First-principles data

rocksalt hafnium nitride (#225); LDA (VWN); computed band gap: 0.0 eV [measured: band gap = 0 eV (a metal, no gap)]
TiWAlC (#186); DFT (PBE); computed band gap: 0.0 eV